Calculated properties

Formula, Space group, Case, Theory, Remark, Result, measured
Co4Pt5Cu, P4/mmm, "(110) surface, 7.6 Å film", r2SCAN meta-GGA, -, magnetic moment per atom 1.02 μB/atom, -
cubic Ca₂HN, Fd-3m, -, HSE06 hybrid DFT, -, V/N 16.1 A^3/atom, "volume = 16.28 Å³/atom (293 K, diffraction)"
rhombohedral C₂MoTi, R3m, "Si at the C position (Si_C) (site 2 of 2), 3.85% Si doping", r2SCAN meta-GGA, -, length of lattice vector a 3.031 Å; cell length c 15.82 Å; average nearest-neighbor distance at the 6-coordinate dopant site 2.304 Å; relative change in mean atomic volume 2.176 %, -
tetragonal Mo₂NbW, P4/mmm, "neutral Mo-on-Nb antisite (Mo_Nb), 32-atom supercell, referenced to the pure elements", GGA-PBEsol, -, formation enthalpy 0.26 eV, -
kesterite Cu₂Se₄SnZn, -, "Te at the Sn position (Te_Sn), 1-in-4 replacement", r²SCANh, -, calculated widest gap in the density of states around EF 0.732 eV; calculated electronic gap between occupied and empty levels 0.732 eV, undoped Cu2Se4SnZn (I-4): band gap = 1.0 eV
RhPt6Au, P4/mmm, "Hg substituting for Au, 1 in 4", GGA-PBEsol, -, ΔE_sub -0.05 eV, -
WTe2, P-6m2, "sheet, 1 layer", rVV10, -, electron affinity 3.80 eV, -
Co₃Ga, -, "thin film exposing the (100) face, film thickness ~7 Å", GGA-PBEsol, -, mean density of states in a window of roughly ±0.2 eV centred on EF 1.461 states/eV per atom; spin polarisation near the Fermi level -67.77 %; maximum spin magnetic moment on a single atom 1.803 Bohr magnetons, -
chalcopyrite BCuS₂, -, "Bi at the Cu position (Bi_Cu), 1-in-8 replacement", SOGGA11, -, ΔE_sub 4.80 eV, -
Sc2Ti2Sn2O, I4/mmm, -, GGA-PBEsol, without LO-TO splitting, ω_max(Γ) 531 cm⁻¹, -
V5Ge, Cmmm, "(100) surface, 10.3 Å film", r2SCAN meta-GGA, -, mean nearest-neighbour (NN) spacing 2.522 Å; film thickness measured between the outermost atomic centers 8.248 Å; shortest interatomic distance d_min 2.487 Å, -
rhombohedral MoPd₃(11-20) slab, R-3m, 8.2-Å-thick slab, PET-OMat-S (machine-learned potential), -, surface energy 1.80 J m-2, -
VPd3, Pm-3m, -, r2SCAN meta-GGA, -, magnetic moment per atom 0.38 μB/atom, -
monoclinic S₄Se₄Sn₃Ta, P2/m, -, r2SCAN meta-GGA, -, mean density of states in a window of roughly ±0.4 eV centred on EF 0.163 states/eV per atom, -
orthorhombic CoMo₃Ni₂Si₃(010) slab, Imm2, 4.0-Å-thick slab, r2SCAN meta-GGA, -, work function Φ 4.73 eV, -
La2PdNiCu, P21/m, "(010) surface, 4.1 Å film", PET-OMat-S (machine-learned potential), -, surface energy 0.90 J m-2, -